Simulation summary

[PBEsol] ordered Sn₀.₇₅Ge₀.₂₅S₁.₂₅Se₀.₇₅ (P1, No. 1): volume = 23.4 Å3/atom
[PBE] CuZnH₃ (Pm3̄m, No. 221): volume = 8.8 Å3/atom
[PBEsol] LaFe2Ge2 (I4/mmm): volume = 16.7 Å3/atom
[PBEsol] B1 sodium fluoride: volume = 12.4 Å3/atom; vs experimental value: volume = 12.44 Å³/atom (303 K, diffraction)
[PBE] ordered Hf₀.₂₅Zr₀.₇₅N (Pm3̄m, No. 221): volume = 12.1 Å3/atom
[PBE] ordered In₀.₆Al₀.₂Ga₀.₂As₀.₂Sb₀.₈ (Cm, No. 8): volume = 32.3 Å3/atom
[r²SCAN] BaNiO3-type barium titanium sulfide: volume = 23.2 Å3/atom; vs experimental value: volume = 22.92 Å³/atom (diffraction)
[r²SCAN] ordered Zn₀.₇₅Cd₀.₂₅Ge₀.₅Si₀.₅O₃ (P1, No. 1): volume = 9.1 Å3/atom